First-principles data

When SnRb2Cl6 (Fm-3m) is measured, the optical gap is 4.42 eV (powder, diffuse reflectance). PBE0@PBE gives vacancy-ordered double perovskite SnRb₂Cl₆ a theoretical smallest direct gap of 4.625 eV. WC predicts that TiGeO4 (space group Cmmm) (remark: doubtful: it includes the strain energy of another functional's geometry) has a formation energy of -2.41 eV/atom. PBEsol predicts that the (100) surface of Nb₂C (space group Pnma) (5.4 Å thick) has a density of states within about 0.2 eV of the Fermi level of 0.975 states/eV per atom. r²SCAN predicts that zinc blende AlP has a volume of 20.5 Å³/atom. HSEsol gives an isolated sheet of SnNiBr₆ (space group R3) (1-layer-thick film) an ionization potential of 7.74 eV. HSEsol predicts that the (100) surface of SnPb₄S₄Se (space group I4mm) (6.4 Å thick) has a theoretical band gap of 0.83 eV. PBEsol gives NiTiSi₄ (space group R3̄m) a formation energy of -0.42 eV/atom. HSE06@PBE predicts that the (0001) surface of phenacite-type Ge₃N₄ (6.2 Å thick) has a theoretical band gap of 2.40 eV. PBE+D3(BJ) predicts that the (010) surface of SnGeSiN₄ (space group P2₁/m) (6.3 Å thick) has an ionization potential of 5.88 eV. TPSS predicts that Va_Y⁰ (site 1 of 2) in ordered YTa₀.₅Nb₀.₅O₄ (space group C2) (simulation box of 24 atoms) has a net spin moment of the cell of 2.999 μB and a largest spin moment on one atom of 0.545 μB. r²SCAN+rVV10 gives Ge_Ga (site 2 of 3) in Ga₈CuY₂ (space group Cmmm) (1 of 24 replaced) (remark: doubtful: it includes the strain energy of another functional's geometry) a substitution energy of 0.20 eV. MACE-MPA-0 (machine-learned potential) gives GeSc₂Te₂S₂ (space group I4̄m2) a highest zone-centre vibration of the computed cell of 248.7 cm⁻¹. PBE+D3(BJ) predicts that an isolated sheet of Sb₂Se₂Te (space group R3m) (layer count 2) has a cleavage energy of 0.48 J/m2. PBE gives the (101̄0) surface of Ni₂CoSi₆ (space group P3̄m1) (13.0 Å thick) (remark: doubtful: it includes the strain energy of another functional's geometry) a surface energy of 1.54 J/m2. In the lab, HgO (Pnma) shows a band gap of 2.19 eV (photoconductivity). rVV10 predicts that montroydite (HgO) has a theoretical widest gap near the Fermi level of 1.035 eV and a theoretical gap between filled and empty levels of 1.035 eV. LDA predicts that the (101̄0) surface of PdMgO₂ (space group R3̄m) (5.3 Å thick) has a density of states within about 0.2 eV of the Fermi level of 0.901 states/eV per atom. Measurements on GaP0.6As0.4 (alloy, F-43m) find a smallest direct gap of 2.16 eV (polycrystal, 1e+17 carriers per cm³, 300 K, electroreflectance). PBEsol+D3(BJ) predicts that the (112̄0) surface of ordered GaP₀.₆As₀.₄ (space group R3m) (7.9 Å thick) has a theoretical smallest direct gap of 1.540 eV. HSE06@PBE predicts that ordered In₁.₅Ga₀.₅O₃ (space group R3) has a theoretical widest gap near the Fermi level of 2.598 eV and a theoretical gap between filled and empty levels of 2.598 eV. r²SCAN predicts that an isolated sheet of Si₃H (Cl substituted for the outermost H atoms) has a theoretical band gap of 1.15 eV. SevenNet-0 (machine-learned potential) gives the (11-20) surface of NiSe (space group R3m) (14.8 Å film) a surface energy of 0.27 J/m2. PBEsol predicts that Alᵢ⁰ in AlGa₂P₂As (space group Cm) (simulation box of 36 atoms) has a theoretical widest gap near the Fermi level of 0.644 eV and a theoretical gap between filled and empty levels of 0.000 eV. PBE+D3(BJ) predicts that the (11-20) surface of Ga3PAsSb (space group P3m1) (4.1 Å film) has a theoretical band gap of 1.57 eV. PBE+D3 predicts that the (112̄0) surface of Zn₃S₂Se (space group P3m1) (5.8 Å thick) has an ionization potential of 5.76 eV. In experiments on CuCl (F-43m), the band gap is 3.3 eV (at the zone centre). HSE06 predicts that wurtzite CuCl (space group P63mc) has a theoretical smallest direct gap of 2.382 eV. PBE gives Ga_Ge in ordered Ge₁.₅Si₁.₅N₄ (space group P6̄) (1 of 6 replaced) (remark: doubtful) a net spin moment of the cell of 0.030 μB and a largest spin moment on one atom of 0.002 μB. AM05 predicts that CoCu (space group R-3m) has a density of states within about 0.2 eV of the Fermi level of 1.024 states/eV per atom, a mean Fermi velocity of 3.307 10⁵ m/s, a spin polarisation near the Fermi level of -65.39 % and a largest spin moment on one atom of 1.560 μB. LDA predicts that the (010) surface of ordered Sn₀.₅Si₀.₅O₂ (space group Cmmm) (12.9 Å thick) has a theoretical smallest direct gap of 1.641 eV. PBE+D3(BJ) gives ordered RbCl₀.₅I₀.₅ (space group P4/mmm) an electron effective mass of 0.33 m_e. PBEsol gives the (100) surface of Ni₂CaP₂ (space group I4/mmm) (3.9 Å thick) a surface energy of 1.27 J/m2. Experimentally, PbTe (Fm-3m) has a band gap of 0.3 eV (approximate). PBE0 gives rock salt PbTe (space group Fm3̄m) a theoretical widest gap near the Fermi level of 1.705 eV and a theoretical gap between filled and empty levels of 1.705 eV. PBE predicts that Al₂CuRu (space group P4/mmm) has a volume of 13.5 Å³/atom. r²SCAN gives a neutral P vacancy (next to 4 In) in In2AlP3 (space group P3m1) (24-atom cell) (remark: doubtful: the moment doesn't fit the electron count, so bands are partly filled on this k-mesh) a theoretical widest gap near the Fermi level of 0.374 eV and a theoretical gap between filled and empty levels of 0.000 eV.